DFT results

- antiperovskite La3AlN (space group Pm-3m): PET-OMAD-S (machine-learned potential) G_VRH 30.24 GPa, aggregate Young's modulus Y (VRH) 78.48 GPa, single-crystal elastic constant C11 128.3 GPa, single-crystal elastic constant C12 32.69 GPa, single-crystal elastic constant C44 22.06 GPa, highest Γ-point phonon frequency of the simulation cell 350.5 1/cm
- Ni3Pb2S2 (space group R-3m): PBEsol G_VRH 29.84 GPa, aggregate Young's modulus Y (VRH) 78.84 GPa, single-crystal elastic constant C11 103.4 GPa, single-crystal elastic constant C12 57.75 GPa, single-crystal elastic constant C13 54.17 GPa, single-crystal elastic constant C33 123.7 GPa
- MgAuSb (space group F-43m): PET-OMAD-S (machine-learned potential) G_VRH 22.81 GPa, aggregate Young's modulus Y (VRH) 61.76 GPa, single-crystal elastic constant C11 91.45 GPa, single-crystal elastic constant C12 59.99 GPa, single-crystal elastic constant C44 29.25 GPa, highest Γ-point phonon frequency of the simulation cell 209.2 1/cm
- Hg2SSe (space group P3m1): PET-OMAD-S (machine-learned potential) G_VRH 13.74 GPa, aggregate Young's modulus Y (VRH) 37.98 GPa, single-crystal elastic constant C11 71.97 GPa, single-crystal elastic constant C12 47.33 GPa, single-crystal elastic constant C13 39.34 GPa, single-crystal elastic constant C33 85.45 GPa
- wurtzite InN: PBEsol G_VRH 54.20 GPa, aggregate Young's modulus Y (VRH) 143.6 GPa, single-crystal elastic constant C11 215.8 GPa, single-crystal elastic constant C12 107.7 GPa, single-crystal elastic constant C13 88.94 GPa, single-crystal elastic constant C33 223.0 GPa; vs expt.: C12 104 GPa (wurtzite, 300 K); InN (P63mc): C11 225 GPa (film, grazing-incidence inelastic x-ray scattering), C13 108 GPa (film, grazing-incidence inelastic x-ray scattering), C33 265 GPa (film, grazing-incidence inelastic x-ray scattering)
- rock-salt PbTe (space group Fm-3m): PET-OMAD-S (machine-learned potential) G_VRH 19.82 GPa, aggregate Young's modulus Y (VRH) 50.95 GPa, single-crystal elastic constant C11 114.9 GPa, single-crystal elastic constant C12 1.93 GPa, single-crystal elastic constant C44 8.03 GPa, Hill-averaged Poisson ratio 0.285; vs expt.: shear modulus 21.1 GPa (rock salt, ultrasonic sound velocity), Young's modulus 58 GPa, C11 107.95 GPa (altaite, 298 K), C12 7.7 GPa (single crystal, 298 K, adiabatic), C44 13.43 GPa (single crystal, 303.2 K), Poisson's ratio 0.28 (300 K, ultrasonic pulse-echo)
- zinc-blende GaSb (space group F-43m), +3% uniaxial strain along [001]: PBEsol G_VRH 30.11 GPa, aggregate Young's modulus Y (VRH) 74.97 GPa, strain energy Es 4.382 meV atom⁻¹, Hill-averaged Poisson ratio 0.245, longitudinal acoustic velocity (polycrystalline average) 4.020 km/s, shear sound speed (polycrystalline) 2.337 km/s; vs expt.: unstrained GaSb (F-43m): shear modulus 34 GPa (polycrystal, 298 K), Young's modulus 85 GPa (polycrystal, 298 K), Poisson's ratio 0.248 (isotropic average of measured elastic constants), longitudinal speed of sound 4.3 km/s, transverse speed of sound 2.52 km/s
- TiTaN2 (space group P-3m1): MACE-MPA-0 (machine-learned potential) G_VRH 147.1 GPa, aggregate Young's modulus Y (VRH) 382.1 GPa, single-crystal elastic constant C11 565.0 GPa, single-crystal elastic constant C12 203.6 GPa, single-crystal elastic constant C13 186.3 GPa, single-crystal elastic constant C33 567.3 GPa
- Zn2SSe (space group P3m1): PET-OMAD-S (machine-learned potential) G_VRH 31.36 GPa, aggregate Young's modulus Y (VRH) 81.84 GPa, single-crystal elastic constant C11 115.4 GPa, single-crystal elastic constant C12 53.22 GPa, single-crystal elastic constant C13 39.60 GPa, single-crystal elastic constant C33 132.7 GPa
- wurtzite MgSe (space group P63mc): PBEsol G_VRH 14.50 GPa, aggregate Young's modulus Y (VRH) 39.53 GPa, single-crystal elastic constant C11 69.22 GPa, single-crystal elastic constant C12 41.26 GPa, single-crystal elastic constant C13 35.75 GPa
- antifluorite K2PtCl6: r2SCAN G_VRH 9.72 GPa, aggregate Young's modulus Y (VRH) 24.75 GPa, single-crystal elastic constant C11 27.96 GPa, single-crystal elastic constant C12 13.24 GPa, single-crystal elastic constant C44 11.72 GPa
- rock-salt BaS (space group Fm-3m), at 4 GPa: PBEsol G_VRH 29.29 GPa, aggregate Young's modulus Y (VRH) 76.23 GPa, single-crystal elastic constant C11 149.1 GPa, single-crystal elastic constant C12 21.30 GPa, single-crystal elastic constant C44 16.32 GPa
- NbVC2 (space group P-6m2): PET-OMat-S (machine-learned potential) G_VRH 73.60 GPa, aggregate Young's modulus Y (VRH) 198.9 GPa, Hill-averaged Poisson ratio 0.351
- Y4Se3S (space group Pm-3m): PET-OMAD-S (machine-learned potential) G_VRH 30.17 GPa, aggregate Young's modulus Y (VRH) 80.78 GPa, highest Γ-point phonon frequency of the simulation cell 243.3 1/cm, formation energy referenced to the Fm-3m phases of YS and YSe 16.09 meV atom⁻¹, Hill-averaged Poisson ratio 0.339, longitudinal acoustic velocity (polycrystalline average) 4.611 km/s
- zinc-blende ZnS, biaxially strained by -3% in the (001) plane: PBEsol G_VRH 33.58 GPa, aggregate Young's modulus Y (VRH) 89.50 GPa, strain energy Es 11.81 meV atom⁻¹, Hill-averaged Poisson ratio 0.333, longitudinal acoustic velocity (polycrystalline average) 5.558 km/s; vs expt.: unstrained ZnS (cubic, F-43m): shear modulus 31.5 GPa; unstrained ZnS (sphalerite, F-43m): Poisson's ratio 0.31 (isotropic polycrystal average), longitudinal speed of sound 5.31 km/s; unstrained ZnS (zincblende, F-43m): Young's modulus 75 GPa
- HfTaC2 (space group P4/mmm), 1 + 1 superlattice: PET-OMat-S (machine-learned potential) G_VRH 193.1 GPa, aggregate Young's modulus Y (VRH) 468.2 GPa, Hill-averaged Poisson ratio 0.212, longitudinal acoustic velocity (polycrystalline average) 6.260 km/s, shear sound speed (polycrystalline) 3.783 km/s, θD from elastic constants 547.0 K; vs expt.: HfTaC2 (alloy, Fm-3m): Young's modulus 523.8 GPa